With EAM (force field), we obtain for TaW3Ni2 (Fmm2, no. 42) a Voigt–Reuss–Hill shear modulus of 126.6 GPa, a polycrystalline Young's modulus (Hill) of 326.8 GPa, a highest Γ-point phonon frequency of the simulation cell of 330.9 cm⁻¹, a mixing energy relative to W2Ni and Ta2Ni in the I4/mcm structure of -16.46 meV per atom, a VRH Poisson's ratio of 0.291 and a longitudinal sound speed in the polycrystalline material of 5.140 km s⁻¹.
Calculations on CuIn (P-1, no. 2) (using the AuIn cell parameters) with DFT (PBEsol) yield an average nearest-neighbor distance ⟨dNN⟩ of 2.785 angstrom and a Cu-site bond length averaged over the 9 nearest neighbours of 2.854 angstrom.
Calculations on Rb2AgInI4 (P2/m, no. 10) with AM05 yield a calculated VBM–CBM gap of 2.19 eV.
Calculations on Sc3Tl2InSe6 (C2/m) with HSE06 hybrid DFT yield a calculated VBM–CBM gap of 0.88 eV.
Experiment gives Mg2Si (Fm-3m) a band gap of 0.77 eV (extrapolated to 0 K). With HSE12s, we obtain for beta-Mg2Si a calculated VBM–CBM gap of 0.48 eV.
Calculations on Al4NPAs2 (Pm) with GFN1-xTB (tight binding) yield a Voigt–Reuss–Hill shear modulus of 31.13 GPa, a polycrystalline Young's modulus (Hill) of 81.34 GPa, a VRH Poisson's ratio of 0.306, a theoretical Vickers hardness (Hv, empirical model) of 4.701 GPa, a longitudinal sound speed in the polycrystalline material of 5.797 km s⁻¹ and a transverse sound velocity vt of the polycrystalline aggregate of 3.062 km s⁻¹.
Calculations on Si3C (P63mc) with r2SCAN+rVV10 yield a D(E) averaged from about 0.2 eV below to about 0.2 eV above EF of 0.139 states/eV per atom.
With DFT (PBEsol), we obtain for NaKInGaF6 (F-43m, no. 216) (strained +3% in shear between [001] and [110]) a softest optical mode frequency at q = 0 (negative if unstable) of -30.35 cm⁻¹.
Calculations on CrAl (Cmcm, no. 63) with RPA@PBEsol (remark: doubtful: it includes the strain energy of another functional's geometry) yield a formation enthalpy of 0.07 eV/atom.
Calculations on La6Al2CO (Fm-3m, no. 225) with DFT-LDA yield an incompressibility of 72 GPa.
Calculations on Zn6MgS6Se (R3m) with Hartree-Fock yield a cell volume per atom of 22.5 Å3/atom.
With PBEsol+D3(BJ), we obtain for BaAg2Sn2 (I4/mmm, no. 139) a D(E) averaged from about 0.2 eV below to about 0.2 eV above EF of 0.342 states/eV per atom.
With HSE06 hybrid DFT, we obtain for CaAuSi (P4/nmm) an incompressibility of 64 GPa.
When ZnTe (P63mc) is measured, the band gap is 2.3 eV (nanostructure, micro-photoluminescence of single nanowires at room temperature). With GW (G₀W₀@r2SCAN), we obtain for hexagonal ZnTe (P6_3mc, no. 186) (strained +2.25% in shear between [0001] and [1-100]) a calculated smallest direct gap of 2.501 eV.
With DFT (PBEsol), we obtain for Sr3SSe2 (P-3m1, no. 164) a directionally averaged hole effective mass (harmonic mean) of 0.463 m_e, a Voigt–Reuss–Hill shear modulus of 30.87 GPa, a polycrystalline Young's modulus (Hill) of 76.24 GPa, a c11 of 86.59 GPa and a c12 of 24.53 GPa.
With AM05, we obtain for Y3ZnAl2 (P4/mmm, no. 123) a D(E) averaged from about 0.2 eV below to about 0.2 eV above EF of 0.533 states/eV per atom.
With vdW-DF3-opt2, we obtain for BaCaZnBi2 (Cmc2_1, no. 36) (+1.5% biaxial strain in (001), no Poisson relaxation) a strain energy of 3.315 meV per atom and a mean in-plane stress (negative in compression) of 1.383 GPa.
With r2SCAN+D4+SOC, we obtain for Cu2ZnSiS2Te2 (C2) a directionally averaged hole effective mass (harmonic mean) of 0.420 m_e.
Calculations on KNbTe2 (P-6m2, no. 187) with SCAN yield a formation enthalpy of -0.72 eV/atom.
Calculations on Li2AlRhO4 (P2/m, no. 10) with SevenNet-0 (machine-learned potential) (remark: without LO-TO splitting) yield a highest phonon wavenumber at q = 0 (without LO–TO splitting) of 542 cm⁻¹.
With HSE12, we obtain for cubic perovskite CaFeO3 (Pm-3m, no. 221) a softest optical mode frequency at q = 0 (negative if unstable) of 110.8 cm⁻¹.
With PET-OMat-S (machine-learned potential), we obtain for ScZr2HgN (P4/mmm) an incompressibility of 133 GPa.
With DFT (PBEsol), we obtain for Ba2SrRuSe6 (R-3, no. 148) a c44 of 2.71 GPa and a largest local magnetic moment (spin contribution) of 1.077 μB.
Calculations on ScSi (Pnma, no. 62) with HSE06 hybrid DFT (remark: doubtful: it includes the strain energy of another functional's geometry) yield a formation enthalpy of -0.89 eV/atom.